Calculated properties

| formula | space group | system | method | remark | result | measured |
|---|---|---|---|---|---|---|
| Fm-3m NaF(100) deposited on P4/nmm NdOCl(001) | - | - | r²SCAN+rVV10 | - | work of separation 0.193 J/m²; shortest distance across 2.96 Å; interface dipole -0.0260 eV | - |
| MgVO2 | I41/amd | - | r²SCAN | - | volume 9.6 Å³/atom | - |
| P2/c YTaO4(001) on F-43m GaP(110) | - | - | r²SCAN+rVV10 with HSE06 band edges | - | valence offset (film less substrate) -3.55 eV; conduction offset (film less substrate) -0.131 eV | - |
| P3121 AlPO4(0001) on R-3 MnTiO3(0001) | - | - | r²SCAN+rVV10 | - | work of separation 2.18 J/m²; shortest distance across 1.76 Å; interface dipole 3.92 eV | - |
| junction between InGaAs (In content 50%) and In0.125Al0.75Ga0.125As0.625Sb0.375, coherently strained to (001)-oriented InP | - | - | HSE06 + SOC | - | electron barrier from the first layer into the second 0.884 eV; hole barrier from the first layer into the second -0.00927 eV; calculated first layer's gap 0.652 eV; calculated second layer's gap 1.53 eV | - |
| Fm-3m RbCl(100) deposited on P-42_1m AgYTe2(001), coincidence cell 2 | - | - | r²SCAN+rVV10 | - | work of separation 0.311 J/m²; shortest distance across 2.67 Å; interface dipole -1.45 eV | - |
| rhombohedral Ba3TiO6 | R3c, rhombohedral | - | r²SCAN | - | volume 17.3 Å³/atom | - |
| P4/nmm ZrS(001) deposited on Fm-3m CaS(100) | - | - | r²SCAN+rVV10 | this method failed a lab check: work of separation | work of separation 0.414 J/m² | - |
| P6_3mc ZnO(0001)A with a P-62m Pd2Si(0001) overlayer | - | - | r²SCAN+rVV10 with HSE06 band edges | this method failed a lab check: a barrier's change between two metals on one substrate | electron barrier 0.362 eV; hole barrier 2.16 eV | - |
| orthorhombic FeMnB2 | Pmc2_1, orthorhombic | - | r²SCAN | - | volume 8.3 Å³/atom | - |
| MoTe2 monolayer/HfN(100) | - | - | r²SCAN+rVV10 with HSE06 band edges | this method failed a lab check: a barrier's change between two contacts, against spectra | electron barrier 0.515 eV; hole barrier 0.861 eV | - |
| RhTa on top of amorphous Al2O3 | - | - | r²SCAN | a learned potential made the glass | work function of the parted electrode 4.17 eV; unrelaxed work of separation 2.37 J/m² | - |
| palmierite-type Nb2Ba3O8 | - | - | G0W0 from r²SCAN (with r²SCAN's spin-orbit coupling added) | - | calculated least direct gap by G0W0 with spin-orbit coupling 6.80 eV; calculated excess of the least direct gap over the band gap by G0W0 with spin-orbit coupling 0.09 eV | - |
| 2D heterostructure MoTe2/MoS2 | - | - | HSE06 with r²SCAN's spin-orbit shift | - | calculated lower sheet's gap 2.07 eV; calculated upper sheet's gap 1.37 eV | - |
| Pnma Sb2Se3(100) covered by F-43m CuI(100) | - | - | r²SCAN+rVV10 with HSE06 band edges | - | valence offset (film less substrate) 0.695 eV; conduction offset (film less substrate) 1.91 eV | - |
| Cc Ga2Se3(010) covered by Fm-3m K2Se(110) | - | - | r²SCAN+rVV10 with HSE06 band edges | - | valence offset (film less substrate) -0.485 eV; conduction offset (film less substrate) 0.419 eV | - |
| Fm-3m CaS(100) with a P6_3/mmc AuSn(10-10) overlayer | - | - | r²SCAN+rVV10 with HSE06 band edges | this method failed a lab check: a barrier's change between two metals on one substrate | electron barrier 1.35 eV; hole barrier 2.04 eV | - |
| Fd-3m TiW(100) [bcc (100)] on I-4 Ni3P(110), fit 2 | - | - | r²SCAN+rVV10 | - | work of separation 3.83 J/m²; shortest distance across 2.36 Å; contact potential -1.07 eV | - |
| P2_1/c La2SiO5(010) deposited on F-43m AlAs(110) | - | - | r²SCAN+rVV10 | - | work of separation 0.700 J/m²; shortest distance across 1.78 Å; interface dipole -1.22 eV | - |
| I41md TaP(001) on P42/mnm ZnSb2O6(100) | - | - | r²SCAN+rVV10 | - | shortest distance across 1.81 Å; interface dipole -1.47 eV | - |
| CrIr on top of amorphous HfO2 | - | - | r²SCAN | a learned potential made the glass; this method failed a lab check: effective work function on HfO₂ | effective work function 4.38 eV | - |
| F-43m GaSb(110) covered by I-42d AgInS2(101) | - | - | r²SCAN+rVV10 with HSE06 band edges | - | valence offset (film less substrate) -1.19 eV; conduction offset (film less substrate) -0.354 eV | - |
| R-3 La4Ti3O12(10-14) deposited on Fd-3m C(100) | - | - | r²SCAN+rVV10 | - | shortest distance across 1.25 Å | - |
| P4_2/nmc ZrO2(001) covered by Cmcm Gd3NbO7(010) | - | - | r²SCAN+rVV10 with HSE06 band edges | 4f levels left out | valence offset (film less substrate) 2.35 eV; conduction offset (film less substrate) 0.913 eV | - |
| Cmcm Pd3Te2(010) deposited on F-43m ZnS(110) | - | - | r²SCAN+rVV10 | - | shortest distance across 2.58 Å; interface dipole -0.364 eV | - |
| Pnnm RuAs2(101) deposited on Pnnm OsAs2(101) | - | - | r²SCAN+rVV10 | - | work of separation 3.43 J/m²; shortest distance across 2.47 Å; interface dipole -0.0728 eV | - |
| P-3m1 ZrS2(0001) on P4/nmm BiOF(001) | - | - | r²SCAN+rVV10 | - | work of separation 0.306 J/m²; shortest distance across 2.92 Å; interface dipole 0.0537 eV | - |
| InHf3C2 MAX phase | - | - | r²SCAN | - | bulk modulus 160 GPa | - |
| monoclinic Zr9O10 | C2, monoclinic | compare: mixture | RPBE against the same mixture relaxed again | - | energy in RPBE above the mixture of its competing phases 44 meV per atom | - |
| WC-type niobium(III) nitride | P-6m2, hexagonal | - | r²SCAN | - | shear modulus 226 GPa; Young's modulus 553 GPa | NbN (hexagonal epsilon, P63/mmc): shear modulus = 201 GPa (ceramic, 300 K, ultrasonic measurements); NbN (ε, hexagonal, P63/mmc): Young's modulus = 480 GPa |
| C2/c BiVO4(010) on Fm-3m SrO(100) | - | - | r²SCAN+rVV10 | - | work of separation 0.935 J/m²; shortest distance across 2.37 Å; interface dipole 3.12 eV | - |
| P4/mmm Ba2Nb5O9(001) deposited on Fm-3m Au(100) | - | - | r²SCAN+rVV10 | - | work of separation 1.67 J/m²; shortest distance across 3.54 Å; contact potential -3.03 eV | - |